Computed values

PBEsol run on rock-salt HfC, +0.5% uniaxial strain along [001] finished: lowest zone-center optical phonon frequency (negative if imaginary) = 440.6 1/cm
r2SCAN run on orthorhombic TaNbP₂ [Imm2, No. 44], +1% uniaxial strain along [010] finished: calculated E_gap = 0.00 eV
GW (G0W0@PBE) run on hexagonal InGaN₂ [P6₃mc, No. 186], at 8 GPa finished: calculated E_gap = 1.11 eV [lab value: In0.5Ga0.5N (alloy, wurtzite, P63mc): band gap = 1.75 eV (film, 295 K, optical absorption)]
PBEsol run on tetragonal MnCoS [P4₂/mmc, No. 131] finished: magnetization M = 1.52 μB/atom
PBE run on Ta3TiSe8, sheet finished: N(E) within ~0.2 eV of E_F = 0.421 states/eV per atom
r2SCAN+rVV10 run on orthorhombic CaZrPt₂Pb [Cmmm, No. 65], at 2 GPa (remark: doubtful: the k-mesh, or the interpolation on it, may be too coarse) finished: N(E) within ~0.2 eV of E_F = 0.464 states/eV per atom
SevenNet-0 (machine-learned potential) run on orthorhombic AuGaAlSb₃ [Imm2, No. 44] (remark: without LO-TO splitting) finished: top zone-centre optical mode = 292 1/cm
PBE run on tetragonal CsKNO₈Cl [I-4m2, No. 119] finished: crystal density = 2.754 g/cc, mean nearest-neighbour (NN) spacing = 1.704 Å, lattice parameter a = 5.420 Å, c-axis lattice parameter = 14.35 Å, mean distance d_avg of the 4 nearest atoms from the Cl site = 1.462 Å
PBEsol run on cubic Pb₂TaTiO₆ [Fm-3m, No. 225] finished: volume = 12.7 A^3/atom
PET-OMat-S (machine-learned potential) run on TiHfS4 [P-3m1] (remark: doubtful: it includes the strain energy of another functional's geometry) finished: E_form = -1.39 eV atom⁻¹
PBE run on monoclinic GaAl₄BN₆ [Cm, No. 8] finished: E_form = -1.06 eV atom⁻¹
HSE06@PBE run on rhombohedral HfZrO₄ [R-3m, No. 166] finished: calculated E_gap = 5.48 eV
PET-OMat-S (machine-learned potential) run on rhombohedral Y₃Sc₃AlN₇ [R3m, No. 160] (remark: without LO-TO splitting) finished: top zone-centre optical mode = 615 1/cm
SevenNet-l3i5 (machine-learned potential) run on tetragonal Pb₂TiNbO₆ [P4/mmm, No. 123] finished: volume = 13.2 A^3/atom
HSE06@PBE run on tetragonal CdZnTe₂ [P-4m2, No. 115], -3% biaxial strain in the (001) plane finished: calculated min. direct gap = 1.461 eV
PBEsol run on trigonal GaAlN₂ [P3m1, No. 156], +1% biaxial strain in the (0001) plane finished: out-of-plane strain normal to (0001) = -0.528 %
AM05 run on Mg2LaNbO6 [C2/m] finished: electron band mass = 0.68 m_e
GW (G0W0@PBEsol) run on monoclinic SnPbSSe [Pm, No. 6], -1.5% uniaxial strain along [010] finished: calculated E_gap = 0.68 eV
PBE run on monoclinic RuCoIr₂Si₈ [P2/m, No. 10], at 2.5 GPa finished: lattice parameter a = 6.965 Å, b-axis lattice constant = 3.855 Å, c-axis lattice parameter = 6.996 Å, crystal density = 7.284 g/cc, mean nearest-neighbour (NN) spacing = 2.358 Å
PBEsol run on oP10-FeB₄, +3% biaxial strain in the (010) plane finished: largest B–ligand distance in the first coordination shell = 2.147 Å, out-of-plane strain normal to (010) = -1.015 %
SevenNet-0 (machine-learned potential) run on monoclinic GaPN₂O [Cm, No. 8], +1.5% biaxial strain in the (001) plane finished: strain energy E_s = 5.347 meV/atom, average in-plane normal stress (+ tensile, − compressive) = 4.520 GPa
SevenNet-0 (machine-learned potential) run on cubic SrRu₂ZrO₆ [Fm-3m, No. 225] finished: compression modulus = 202 GPa
revPBE run on tetragonal Sr₂TiSnO₆ [I4/m, No. 87] finished: calculated E_gap = 3.13 eV
PET-OMat-S (machine-learned potential) run on Sc4In2AlN7 [R3m], -0.75% uniaxial strain along [0001] finished: volume = 11.5 A^3/atom
LDA run on TaTe2 [R-3m] finished: ab-plane ρ × λ = 11.49 10⁻¹⁶ Ω m², c-axis resistivity–mean free path product = 35.59 10⁻¹⁶ Ω m²
HSE06 run on rutile-type ZrO₂ [P4₂/mnm, No. 136], +1.2% biaxial strain in the (001) plane finished: calculated min. direct gap = 5.248 eV [lab value: unstrained ZrO2 (monoclinic, P21/c): smallest direct gap = 5.3 eV (electron energy loss spectroscopy)]
PBE run on tetragonal Li₂TaAsO₆ [P4/m, No. 83] (remark: doubtful) finished: harmonic mean of the directional hole effective masses = 1.855 m_e
PET-MAD-S 1.6 (machine-learned potential) run on rhombohedral Cd₂Zn₃S₄Se [R3m, No. 160], at 1 GPa finished: volume = 22.1 A^3/atom
PBE run on LaZrBr₂, ultrathin sheet, +3.6% biaxial strain in its plane (remark: doubtful) finished: vacuum work function = 4.27 eV
MACE-MPA-0 (machine-learned potential) run on rhombohedral Mg₂TiSnO₆ [R3, No. 146] finished: E_form = -2.65 eV atom⁻¹
PBE run on bcc Ti finished: N(E) within ~0.2 eV of E_F = 2.330 states/eV per atom, mean carrier speed at the Fermi energy = 2.972 10⁵ m/s
HSE06+D3(BJ) run on tetragonal Al₅P₃As₂ [I-4m2, No. 119] finished: calculated min. direct gap = 2.307 eV